Computed values

Compound	Space group	System	Functional	Remark	Volume [Å³ per atom]	measured
Cs2KNaOI2	Immm	-	DFT (r2SCAN)	-	38.1	-
Pb₂Sn₂Se₂STe	Cm	-	PET-OMat-S (machine-learned potential)	-	29.6	-
PtZn3	Pmm2	-	DFT-PBEsol	-	13.9	-
Si₄GeSn₃	Cmm2	+1.5% biaxial strain in the (001) plane	DFT-PBEsol	-	25.7	-
Zr2PdBi3	P-4m2	-	optB88-vdW	-	24.6	-
Y₂S	P4/nmm	-	DFT (r2SCAN)	-	25.8	-
Mg₃ZnSe₄	Amm2	-2% biaxial strain in the (010) plane	DFT (r2SCAN)	-	26.0	-
In2Al2N3As	Pm	-	hybrid DFT (HSE06)	-	15.2	-
In₂S₃	Cm	-	r²SCAN+D3(BJ)	-	22.8	In2S3 (R-3c): volume = 21.83 Å³/atom (diffraction)
NiCuSb₂	P-3m1	-2% biaxial strain in the (11-20) plane	SCAN+rVV10	-	17.4	unstrained NiCuSb2 (P-3m1): volume = 18.26 Å³/atom (diffraction)
LaSc2Ga3	P4/mmm	-	hybrid DFT (HSE06)	-	21.3	-
Cs₃Tl₂InO₆	C2/m	-	r²SCAN+D3(BJ)-ATM	-	17.7	-
L12 CrPd₃	-	-	DFT-PBEsol	not the ground state	14.1	-
Zn4HgTe5	R3m	-	hybrid DFT (HSE06)	-	30.2	-
HInSe₂	R3m	-	MACE-MPA-0 (machine-learned potential)	-	25.2	-
CaFI	P4/nmm	-	DFT (LDA)	-	22.1	-